[PBEsol] tetragonal ordered AlAs₀.₄Sb₀.₆ in I-4m2, +1% biaxial strain in the (001) plane: cell parameter a = 4.271 Å, c lattice constant = 29.50 Å, mass per unit volume = 4.012 g cm⁻³, mean distance to the closest neighbouring atom = 2.571 Å, shortest Sb–X distance (X in the first shell) = 2.647 Å, maximum first-shell bond length around antimony = 2.650 Å
[PBE] NaHgHBr2 in Pmmm, at 5 GPa: cell parameter a = 3.583 Å, b-axis lattice constant = 3.694 Å, c lattice constant = 7.892 Å, mass per unit volume = 6.112 g cm⁻³, mean distance to the closest neighbouring atom = 2.504 Å, average Hg-site bond length (2 nearest neighbors) = 1.791 Å
[PBEsol] trigonal CNNbV in P3m1: cell parameter a = 2.884 Å, c lattice constant = 5.475 Å, mass per unit volume = 7.151 g cm⁻³, mean distance to the closest neighbouring atom = 2.126 Å
[rev-vdW-DF2] hexagonal CGe₂Si in P-6m2, at 6 GPa: cell parameter a = 3.744 Å, c lattice constant = 5.433 Å, mass per unit volume = 4.666 g cm⁻³, mean distance to the closest neighbouring atom = 2.162 Å, shortest Ge–X distance (X in the first shell) = 2.162 Å, maximum first-shell bond length around germanium = 2.162 Å
[PBEsol] orthorhombic GeSiTiZr in Pmm2: cell parameter a = 3.768 Å, b-axis lattice constant = 3.820 Å, c lattice constant = 4.586 Å, mass per unit volume = 6.033 g cm⁻³, mean distance to the closest neighbouring atom = 2.683 Å, shortest Ge–X distance (X in the first shell) = 2.683 Å
[PBE] wurtzite ZnO in P63mc, +1.5% biaxial strain in the (0001) plane: cell parameter a = 3.336 Å, c lattice constant = 5.231 Å, mass per unit volume = 5.361 g cm⁻³, mean distance to the closest neighbouring atom = 2.016 Å, shortest Zn–X distance (X in the first shell) = 2.016 Å, maximum first-shell bond length around zinc = 2.020 Å [lab value: unstrained ZnO (P63mc): a = 3.25, c = 5.204 Å (bulk), density = 5.6 g/cm³ (pigment)]
[PBEsol] tetragonal PtCd₂Zn intermetallic in P4/mmm: cell parameter a = 3.479 Å, c lattice constant = 5.660 Å, mass per unit volume = 11.76 g cm⁻³, mean distance to the closest neighbouring atom = 2.818 Å, shortest Pt–X distance (X in the first shell) = 2.830 Å, maximum first-shell bond length around platinum = 2.832 Å
[PBE] Ni6GaSn in P-6m2, +2.4% biaxial strain in the (0001) plane: cell parameter a = 5.339 Å, c lattice constant = 4.094 Å, mass per unit volume = 8.881 g cm⁻³, mean distance to the closest neighbouring atom = 2.544 Å, shortest Ni–X distance (X in the first shell) = 2.521 Å, maximum first-shell bond length around nickel = 2.818 Å
[PBE] CsCdBr3 in P63/mmc, +2% uniaxial strain along [11-20]: cell parameter a = 7.895 Å, c lattice constant = 6.900 Å, mass per unit volume = 4.269 g cm⁻³, mean distance to the closest neighbouring atom = 3.039 Å, shortest Cd–X distance (X in the first shell) = 2.810 Å, maximum first-shell bond length around cadmium = 2.821 Å [lab value: unstrained CsCdBr3 (hexagonal, P63/mmc): a = 7.681, c = 6.726 Å, density = 4.77 g/cm³]
[PBEsol] ScCdInO4 in R3m, -3% biaxial strain in the (11-20) plane: cell parameter a = 3.450 Å, c lattice constant = 26.51 Å, mass per unit volume = 5.928 g cm⁻³, mean distance to the closest neighbouring atom = 2.089 Å, shortest O–X distance (X in the first shell) = 2.047 Å, maximum first-shell bond length around oxygen = 2.311 Å
[r2SCAN] orthorhombic AgSTeY in Pmm2: cell parameter a = 4.425 Å, b-axis lattice constant = 5.156 Å, c lattice constant = 4.540 Å, mass per unit volume = 5.713 g cm⁻³, mean distance to the closest neighbouring atom = 2.670 Å, shortest Ag–X distance (X in the first shell) = 2.580 Å
[rev-vdW-DF2] monoclinic I₂SSi in C2/m (remark: doubtful): cell parameter a = 14.94 Å, c lattice constant = 11.09 Å
[r2SCAN] Pb2CuTeO6 in I4/m, -1% biaxial strain in the (001) plane: cell parameter a = 5.356 Å, c lattice constant = 8.981 Å, mass per unit volume = 9.044 g cm⁻³, mean distance to the closest neighbouring atom = 2.084 Å, shortest O–X distance (X in the first shell) = 1.932 Å, maximum first-shell bond length around oxygen = 1.951 Å
[r2SCAN+rVV10] tetragonal cadmium tin oxide CdSnO₂ in P4mm, at 4.5 GPa: cell parameter a = 3.843 Å, c lattice constant = 4.099 Å, mass per unit volume = 7.217 g cm⁻³, mean distance to the closest neighbouring atom = 2.167 Å, shortest Sn–X distance (X in the first shell) = 2.144 Å, maximum first-shell bond length around tin = 2.144 Å
[PBEsol] B2 MnPd in Pm-3m: cell parameter a = 3.050 Å, mass per unit volume = 9.443 g cm⁻³, mean distance to the closest neighbouring atom = 2.641 Å, shortest Pd–X distance (X in the first shell) = 2.641 Å, maximum first-shell bond length around palladium = 2.641 Å [lab value: a = 3.15 Å (diffraction)]
[r2SCAN+rVV10] trigonal S₃TaTeW in P3m1: cell parameter a = 3.341 Å, c lattice constant = 12.71 Å, mass per unit volume = 7.950 g cm⁻³, mean distance to the closest neighbouring atom = 2.495 Å
[PBEsol] tetragonal lead bromide PbBr₂ in P4₂/mnm, -1% biaxial strain in the (001) plane: cell parameter a = 6.979 Å, c lattice constant = 4.575 Å, mass per unit volume = 5.470 g cm⁻³, mean distance to the closest neighbouring atom = 2.984 Å, shortest Br–X distance (X in the first shell) = 2.984 Å, maximum first-shell bond length around bromine = 3.006 Å [lab value: unstrained PbBr2 (Pnma): density = 6.66 g/cm³ (298 K)]
[PBE] δ-NNb, at 4 GPa: cell parameter a = 4.400 Å, mass per unit volume = 8.338 g cm⁻³, mean distance to the closest neighbouring atom = 2.200 Å, shortest N–X distance (X in the first shell) = 2.200 Å, maximum first-shell bond length around nitrogen = 2.200 Å, volume change = -1.255 % [lab value: NNb (B1 (NaCl), Fm-3m) at ambient pressure: density = 8.43 g/cm³; NNb (NaCl type (B1), Fm-3m) at ambient pressure: a = 4.41 Å]
[PBE+U] tetragonal lithium europium tantalum oxide Li₂EuTa₂O₇ in I4/mmm: cell parameter a = 3.979 Å, c lattice constant = 18.49 Å
[PBE] simple cubic Sb: cell parameter a = 3.103 Å, mass per unit volume = 6.765 g cm⁻³, mean distance to the closest neighbouring atom = 3.103 Å [lab value: a = 3.16 Å (diffraction); Sb (alpha (grey), rhombohedral, R-3m): density = 6.68 g/cm³ (298 K)]
[PBEsol] MgZn2O3 in I-4m2: cell parameter a = 3.242 Å, c lattice constant = 13.53 Å, mass per unit volume = 4.744 g cm⁻³, mean distance to the closest neighbouring atom = 1.972 Å
[r2SCAN] hexagonal AsCa₂H in P-6m2, at 6 GPa: cell parameter a = 4.632 Å, c lattice constant = 5.411 Å, mass per unit volume = 2.578 g cm⁻³, mean distance to the closest neighbouring atom = 2.674 Å, average As-site bond length (5 nearest neighbors) = 2.687 Å
[PBEsol] trigonal COPbV in P3m1: cell parameter a = 3.238 Å, c lattice constant = 6.860 Å, mass per unit volume = 7.630 g cm⁻³, mean distance to the closest neighbouring atom = 1.934 Å, shortest O–X distance (X in the first shell) = 1.642 Å, maximum first-shell bond length around oxygen = 1.642 Å
[r2SCAN] monoclinic tantalum ruthenium nitride Ta₄Ru₂N₃ in C2/m: cell parameter a = 5.189 Å, b-axis lattice constant = 9.189 Å, c lattice constant = 4.817 Å, mass per unit volume = 14.00 g cm⁻³, mean distance to the closest neighbouring atom = 2.112 Å, conventional unit cell angle β = 90.08 deg